Computed values

Crystal & Symmetry & Functional & Volume [Å³ per atom] & measured \\
\hline
dichromium carbide (Cr$_2$C) & Pbcn, #60 & r²SCAN & 10.6 & - \\
AuCa2N & Cmcm & r²SCAN & 19.6 & volume = 19.89 Å³/atom (diffraction) \\